Calculated properties

When ordered Ge0.5Si0.5O2 [Cmmm, No. 65] (+1% uniaxial strain along [001]) is calculated with GW (G0W0 from PBE), the calculated bandgap energy is 5.24 eV.
In the lab, SrGaSiH (P3m1) shows a volume of 19.00 Å³/atom (diffraction). We ran PET-OMAD-S (machine-learned potential) on SrGaSiH [P3m1, No. 156] and found that its cell volume per atom is 18.0 Å³/atom.
When SrV2F10 [C2, No. 5] is calculated with PBE+U, the a is 9.439 angstrom, the lattice parameter b is 6.980 angstrom, the cell parameter along the c axis is 7.708 angstrom and the β (conventional cell) is 115.3 deg.
We ran DFT-PBEsol on TaVN2 [P-6m2] (P-6m2 order with 33% unlike pairs) and found that its cell volume per atom is 11.2 Å³/atom.
We ran DFT (r2SCAN) on ordered PbSe0.75S0.25 [Pm-3m, No. 221] and found that its lowest Γ-point phonon frequency excluding acoustic modes (imaginary reported as negative) is -46.76 1/cm.
We ran DFT-PBE on ordered CdS0.75Se0.25 [Cm, No. 8] (at 2 GPa) and found that its largest Se–ligand distance in the first coordination shell is 2.639 angstrom and its relative volume variation is -3.531 %.
When TaWRh6 [P4/mmm] (on the lattice of TaWCo6) is calculated with DFT-PBEsol, the ⟨dNN⟩ is 2.512 angstrom and the average distance from the Rh site to its 12 nearest neighbors is 2.521 angstrom.
We ran EAM (force field) on Cu3Al5 [Pmm2, No. 25] (-1.5% uniaxial strain along [001]) and found that its energy difference ΔE with respect to the unstrained lattice is 1.594 meV per atom and its uniaxial stress (tension positive) is -2.483 GPa.
We ran DFT (r2SCAN) on YLuAl2O6 [I-42m, No. 121] and found that its theoretical density is 6.923 g cm⁻³, its ⟨dNN⟩ is 1.956 angstrom, its a is 5.179 angstrom, its cell parameter along the c axis is 7.401 angstrom and its average distance from the Y site to its 12 nearest neighbors is 2.613 angstrom.
We ran PBE0@PBE on vacancy-ordered double perovskite Rb2SnBr6 [Fm-3m] (-1.5% biaxial strain in the (110) plane) and found that its calculated bandgap energy is 2.90 eV.
When an isolated sheet of InS (-0.75% uniaxial strain in its plane, at right angles to a shortest lattice vector) is calculated with TPSS, the average electron effective mass is 0.26 m_e.
When NbTaC2 [R-3m] is calculated with optB88-vdW, the cell volume per atom is 11.2 Å³/atom.